Formula  Space group  Case  Functional  Result  observed
VTe  Cmcm  uniaxial [100] strain of +2.4%  GGA-PBEsol  volume 20.8 Å³ per atom  unstrained VTe (P63/mmc): volume 20.61 Å³/atom (diffraction)
NbMo3S2Se6  P3m1  -  rev-vdW-DF2  formation energy -0.80 eV per atom  -
Pt9LiAg2  P-3m1  -  OFR2  density of states within about 0.4 eV of the Fermi level 0.791 states/eV per atom  -
TaNi4  R-3m  -  GGA-PBEsol  transverse speed of sound in a polycrystal 2.441 km/s; elastic Debye temperature 355.7 K  -
CaLaFe4Ge4  P4/mmm  -  SevenNet-0 (machine-learned potential)  elastic constant C44 25.47 GPa; Poisson's ratio (Hill average) 0.292; longitudinal speed of sound in a polycrystal 3.437 km/s; transverse speed of sound in a polycrystal 1.862 km/s; elastic Debye temperature 238.1 K  -
Mg5Zn  Pmma  -  SCAN  theoretical band gap 0.00 eV  -
ZnGa2S4  P-3m1  constrained to the ZnIn2S4 lattice  r2SCAN+D3(BJ)  hole mass (harmonic mean over directions) 0.539 m_e  -
Sr3N2  C2/m  -  r²SCAN  hole mass (harmonic mean over directions) 1.459 m_e  -
AgCuAl2S4  I-42m  at 20 GPa  r²SCAN  electron effective mass 0.48 electron masses  -
TiSnTaS6  P3m1  uniaxial [11-20] strain of -1%  rVV10  volume 20.9 Å³ per atom  -
TlOCl  Pmmn  -  r2SCAN+D3(BJ)  shear modulus (Hill average) 16.59 GPa; Young's modulus (Hill average) 42.26 GPa; Poisson's ratio (Hill average) 0.274  -
In2Au4SbP  I4/mmm  -  GGA-PBEsol  volume 21.0 Å³ per atom  -
ReZrSe4  Cmmm  -  PET-OMat-S (machine-learned potential)  volume 24.3 Å³ per atom  -
Ge4SeF6  R3  -  rev-vdW-DF2  theoretical smallest direct gap 2.612 eV  -
Ti4Ru6Bi2SbAs  Cm  -1% biaxial strain in the (001) plane  r²SCAN  volume 16.8 Å³ per atom  -
VTa2SiC4  R3m  -  GGA-PBEsol  formation energy -0.27 eV per atom  -